Computed values

When the reaction O-H* + HfCl4 → O-HfCl3* + HCl at a full inhibitor layer of trimethoxy(propyl)silane (bound by Si(nPr)(OMe)3 + H* → SiC5H13O2* + CH4O; 2.8 per nm²) on a-SiO2 (4.1 OH/nm²) (1.45 nm² periodic slab model) is calculated with r2SCAN+rVV10 (remark: not checked against measurements; an unconfirmed saddle; one patch of a glass that a learned potential made; the slab has a lower form), the ETS − E(separated reactants) is 0.02 eV, the Ea from the adsorbed state is 0.96 eV and the transition-state destabilization by the inhibitor (positive if raised), inhibited minus uninhibited surface at their respective best sites is 0.75 eV.
Experimentally, B2 Co1 Mo2 (Immm) has a = 3.166, b = 4.568, c = 7.091 Å (powder XRD, on the paper's own axes). When B2 Co1 Mo2 (Immm) (c > b > a) is calculated with r2SCAN meta-GGA, the unit cell dimension a is 3.154 Å, the cell length b is 4.538 Å and the cell length c is 7.078 Å.
When an MFM capacitor of o-phase (Pca21) Hf0.5Zr0.5O2 (001) with its TaN(001) top and bottom electrodes shorted (8 cation layers, ordered alloy, rock-salt TaN strained to match the film, abrupt interfaces, single domain, polarization referenced to cubic fluorite) is calculated with PBEsol with a finer k-mesh on r2SCAN+rVV10 geometries (remark: the same calculation in r2SCAN+rVV10 missed its lab check; the electrode is strained by up to 6.9%; includes any change in the interface's bonding), the change in electron Schottky barrier height on polarization reversal (P away from minus toward the electrode) is 0.26 eV.
When single Y atom on freestanding 1H-phase WS2 monolayer with both S atoms removed from each of two neighbouring columns is calculated with HSE06+rVV10 on r2SCAN+rVV10 geometries (remark: the same calculation in r2SCAN+rVV10 missed its lab check), the saddle-point energy for passing through, measured from the free-atom limit is -2.32 eV and the energy difference between the penetration transition state and an adatom on the pristine sheet, positive if the transition state is higher is -0.48 eV.
We ran HSE06 hybrid DFT on Pb-substituted polar orthorhombic HfO2 with Pb on 3.12% of cation sites and 1.56% of the O sites vacant to compensate it (no applied stress, one SQS realization with cell contents Hf31PbO63) (remark: not checked against measurements) and found that its bulk modulus (Voigt–Reuss–Hill average) is 205 GPa and its isotropic aggregate shear modulus, (GV + GR)/2 is 111 GPa.
When Si impurity at the Σ7 (321)[-111] symmetric tilt grain boundary of face-centered cubic Rh (X_Rh substitutional at the GB, distance to GB plane 0.5 Å, one X atom per 0.81 nm²) is calculated with r2SCAN meta-GGA (remark: this method missed its lab check), the E_seg vs. substitutional solute in bulk Rh (E_seg < 0: segregation favored) is -0.86 eV.
We ran ωB97M-V//ωB97X-D3(BJ) on the gas-phase DI channel e⁻ + C2H6 → 2e⁻ + C2H5⁺ + H (parent molecule: ethane) and found that its thermodynamic threshold (T = 0 K) is 12.26 eV.
When a C atom (in C6H13S; bonded to 2 H, C and S) of reacted HexSH (split into C6H13S (on Mo) and H (on Mo)) on bare Mo(110) (coverage 0.89 per nm²) is calculated with r2SCAN+rVV10 (remark: other products may be lower), the bond distance R(C–H) is 1.09 Å, the d_C-C is 1.52 Å, the bond distance R(C–S) is 1.86 Å and the vertical distance above the highest heavy atom of the adsorbate-free surface is 3.6 Å.
When an In atom (bonded to 6 O; 3.85 Å from the defect) at an O vacancy holding one H (charge -1; as H on metal; the missing O was bonded to 2 In, 1 Ga and 1 Zn; nearest metals Zn at 1.8 Å, Ga at 1.9 Å, In at 2.0 Å, In at 2.6 Å and In at 3.8 Å) in underdense amorphous InGaZnO4 of density 5.24 g/cm³ is calculated with r2SCAN meta-GGA (remark: such values missed their lab check, which had only other elements; a learned potential made the glass; it may ionize in a larger cell; metals trap two of the electrons, and in HSE06 such forms are almost never as stable as charge +1), the ¹¹⁵In quadrupole coupling C_Q (eQV_zz/h) is -173 MHz and the ηQ is 0.88.
We ran r2SCAN-D4/SMD//B3LYP-D4 on the aqueous cleavage of the Si-O bond of Si(CH3)-O at a corner of the cage Si4O6, whose other corners bear H (a cluster model of a low-k organosilicate) by acid hydrolysis with H3O⁺ (3 additional explicit water molecules, 1 M etchant, direct pathway without adduct formation) (remark: this method missed its lab check; probably too high, as the hydronium must stay beside the bond) and found that its Gibbs free energy of association of the separated reactants into the reactant complex at 25 °C is 32.4 kJ mol⁻¹, its G(TS) − G(separated reactants) at 25 °C for forming Si-O, breaking Si-O and transferring 2 H is 73.9 kJ mol⁻¹ and its product-complex free energy at 25 °C, referenced to the free reactants is -27.6 kJ mol⁻¹.
We ran transition-state theory on r2SCAN+rVV10 on bis(ethylcyclopentadienyl)ruthenium adsorbed on a full inhibitor layer of ethanol (bound by EtOH + OH* → C2H5O* + H2O; 4.7 per nm²), less one molecule per cell, on amorphous Ta2O5 with 4.7 OH per nm² (1.27 nm² cell) (remark: not checked against measurements; one patch of a glass that a learned potential made; the slab has a lower form; with estimated vibrations) and found that its Arrhenius activation energy Ea,des for desorption of the intact molecule, T = 250 °C is 0.74 eV, its log10 of the frequency factor for molecular desorption in s⁻¹ at 250 °C is 18.2, its base-10 logarithm of the rate constant for desorption of the intact molecule in s⁻¹ at 150 °C is 9.4, its base-10 logarithm of the rate constant for desorption of the intact molecule in s⁻¹ at 250 °C is 11.1 and its base-10 logarithm of the rate constant for desorption of the intact molecule in s⁻¹ at 350 °C is 12.2.
We ran TASK on r2SCAN geometries on In-site-doped InAs (F-43m) with 2.8×10²⁰ Si atoms per cm³ (1.56% of that sublattice) (non-SOC calculation, ordered array of charge-neutral dopants, undoped r2SCAN+rVV10 cell parameters) (remark: not checked against measurements; the Fermi level is uncertain; the sampled k-points may miss some valleys) and found that its Fermi level position with respect to the conduction band edge (EF − Ec) is 1.135 eV.